Simulation summary

GaN [P6_3/mmc]
functional: PBE+rVV10L
atomic volume: 16.0 Å³ per atom
lab value: GaN (P63mc): volume = 11.52 Å³/atom (diffraction)

Ge5Pb [C2/m], under uniaxial strain of +3% in the [100] direction, other dimensions fixed
functional: PBEsol
density of states N(E) averaged over approximately EF ± 0.4 eV: 0.222 states/eV per atom
uniaxial normal stress (compression negative): 2.846 GPa

AuRbSe [Cmcm], +0.8% (100) biaxial strain
functional: GW (G₀W₀@PBEsol)
theoretical band gap Eg: 2.84 eV

L12 Co3Ta
functional: PBEsol
elastic stiffness coefficient c44: 189.2 GPa
Poisson's ratio (Voigt–Reuss–Hill average): 0.269
polycrystalline longitudinal sound velocity: 6.061 km s⁻¹
transverse elastic wave velocity in the polycrystal: 3.409 km s⁻¹
θD from elastic constants: 499.6 K

EuHfKMoO6 [F-43m]
functional: HSE06
remark: doubtful
net spin moment: 0.60 μ_B/atom

Co3FeMnNi3 [P-4m2], P = 3 GPa
functional: PBEsol
density of states N(E) averaged over approximately EF ± 0.2 eV: 1.169 states/eV per atom
spin polarisation in the vicinity of the Fermi level: 1.99 %
largest single-site spin moment (m_max): 2.649 μ_B

Co2NiSi6 [I4/mmm]
functional: PBEsol
density of states N(E) averaged over approximately EF ± 0.2 eV: 0.257 states/eV per atom

C3HfTaV [P3m1]
functional: PBEsol
remark: doubtful: it includes the strain energy of another functional's geometry
ΔEf: -0.71 eV atom⁻¹

NiAs-type SV
functional: PBE
atomic volume: 13.3 Å³ per atom
lab value: volume = 14.21 Å³/atom (diffraction)

BaO6SrZr2 [Fm-3m]
functional: PBEsol
unit-cell edge length a: 8.306 Å
mass per unit volume: 5.836 g/cm^3
mean nearest-neighbour (NN) spacing: 2.248 Å
distance from oxygen to the closest atom in its first coordination shell: 2.076 Å
maximum distance from O to its first-shell neighbors: 2.076 Å

CNNbTa [Pmm2]
functional: PBEsol
density of states N(E) averaged over approximately EF ± 0.2 eV: 0.518 states/eV per atom
Fermi-surface average of vF: 3.842 10⁵ m/s
isotropic shear modulus μ (Hill approximation): 195.7 GPa
aggregate Young's modulus Y (VRH): 487.8 GPa
Poisson's ratio (Voigt–Reuss–Hill average): 0.246
polycrystalline longitudinal sound velocity: 7.150 km s⁻¹

ordered Ge0.5Si0.5O2 [P-42_1m], +1.2% (001) biaxial strain
functional: PBEsol
theoretical smallest valence-to-conduction band gap at the same k-point: 2.833 eV

rhombohedral BiFeO3 [R3c]
functional: mBJ
conduction-band effective mass: 4.48 m_0

B1 AgCl, uniaxially strained by -1.5% along [001]
functional: r²SCAN+D4
static dielectric constant κ: 10.4
lab value: unstrained AgCl (Fm-3m): static permittivity = 11.15 (298 K)

MgO, isolated sheet
functional: PBE
electron affinity: 2.00 eV

Ge2Si2VW [P4mm]
functional: LDA
remark: doubtful: it includes the strain energy of another functional's geometry
ΔEf: -0.28 eV atom⁻¹

PbReS2Se2 [P3m1]
functional: rev-vdW-DF2
atomic volume: 22.4 Å³ per atom

Ba3HfO9Ti2 [Pmm2], uniaxially strained by +0.8% along [010]
functional: SevenNet-0 (machine-learned potential)
atomic volume: 14.0 Å³ per atom

RuCoNiSi6 [P3m1], -1.5% biaxial strain in the (0001) plane
functional: PBE
atomic volume: 13.6 Å³ per atom

perovskite BaO3Sn
functional: revPBE
theoretical band gap Eg: 0.45 eV
lab value: band gap = 3.1 eV (perovskite)

AsGa4P2Sb [R3m], lattice parameters set to In4P2AsSb values
functional: GFN1-xTB (tight binding)
bulk modulus K: 27 GPa

HfS4W [P-6m2], +1.6% biaxial strain parallel to (0001), zero out-of-plane strain
functional: rev-vdW-DF2
mean nearest-neighbour (NN) spacing: 2.499 Å
distance from tungsten to the closest atom in its first coordination shell: 2.469 Å
maximum distance from W to its first-shell neighbors: 2.469 Å

rutile-type BeF2
functional: GW (G₀W₀@PBE)
theoretical smallest valence-to-conduction band gap at the same k-point: 12.81 eV

HfTi2SiO8 [C2/m], -2% biaxial strain in the (001) plane
functional: MACE-MPA-0 (machine-learned potential)
strain energy Es: 8.972 meV per atom
half-trace of the in-plane stress tensor (compression negative): -6.899 GPa

TaNbP2 [Imm2], -1% uniaxial strain along [010]
functional: PBEsol
softest optical mode frequency at q = 0 (negative if unstable): 162.0 cm⁻¹

ordered Ga0.4Al0.6Sb [I-4m2], P = 6 GPa
functional: PBE0
theoretical band gap Eg: 2.02 eV

O6Pb2SnTi [Pmm2], -0.75% (001) biaxial strain
functional: PBEsol
hole effective mass mh* harmonically averaged over directions: 0.539 m_0
strain energy Es: 1.135 meV per atom
half-trace of the in-plane stress tensor (compression negative): -1.685 GPa

N8Si3Zr3 [P-6]
functional: PET-OMAD-S+D3(BJ) (machine-learned potential)
ΔEf: -1.25 eV atom⁻¹

ordered W0.5Mo0.5N [P-3m1], +1% (11-20) biaxial strain
functional: PBE
atomic volume: 10.3 Å³ per atom

In2N5Sc2Y [I4/mmm]
functional: SevenNet-l3i5 (machine-learned potential)
atomic volume: 12.9 Å³ per atom

AlAs
functional: GFN1-xTB (tight binding)
atomic volume: 21.7 Å³ per atom
lab value: volume = 22.67 Å³/atom (diffraction)

ordered Sn0.125Ge0.875 [Cm], under +6.75% shear between [010] and [100]
functional: GFN1-xTB (tight binding)
theoretical band gap Eg: 0.00 eV
lab value: Sn0.125Ge0.875 (alloy, Fd-3m): band gap = 0.46 eV (film, 295 K, photoluminescence peak)